monoclinic CoMnO3 (C2/m, #12) by PBE+U -> density ρ 4.95 g/cm³, DOS(EF) 0.20 per eV per atom
rhombohedral bismuth scandate (R3c, #161) by PBEsol, quasi-harmonic to first order -> mean linear thermal expansivity at 300 K calculated with the PBEsol functional 7.8 ppm/K, average linear thermal expansion coefficient from 300 to 1000 K calculated with PBEsol 8.8 ppm/K, thermodynamic Gruneisen parameter γth from PBEsol at T = 300 K 0.92
cubic NaPt2In (Fm-3m, #225) by r²SCAN -> net magnetization 0.00 μB/atom
cubic Y6Co6Ni16Sn (Fm-3m, #225) by r²SCAN -> highest magnetic moment on any atom 1.87 μB, saturation magnetization 0.37 T, Fermi-level spin polarization magnitude 22 %, energy of the lowest non-ferromagnetic order relative to the ferromagnetic state 29 meV per magnetic atom
trigonal LaAl2(BO3)3 (P321, #150) by HSE06 -> calculated Eg^dir 7.37 eV
MnMo2O7 (R-3) by r²SCAN -> calculated energy gap 1.70 eV
rhombohedral Li4Ti3Cl8 (R3m, #160) by r²SCAN -> average volume per atom 17.8 Å³/atom
BaMo3Bi3 (P63/m) by r²SCAN -> calculated energy gap 0.00 eV
cubic lanthanum ferrite (Im-3, #204) by r2SCAN+U -> E_f -2.81 eV per atom [observed: LaFeO3 (Pnma): formation enthalpy -1351 kJ/mol, or -2.801 eV/atom (compiled experimental thermochemistry)]
YMg2Rh5Bi2 (R-3m) by r²SCAN -> density ρ 10.10 g/cm³, cohesive energy 4.40 eV per atom, DOS(EF) 0.54 per eV per atom
ilmenite-type LiTaO3 (R-3) by r²SCAN -> net magnetization 0.00 μB/atom
rhombohedral CrVO3 (R3c, #161) by HSE06 -> Heyd–Scuseria–Ernzerhof (HSE06) energy gap Eg 2.13 eV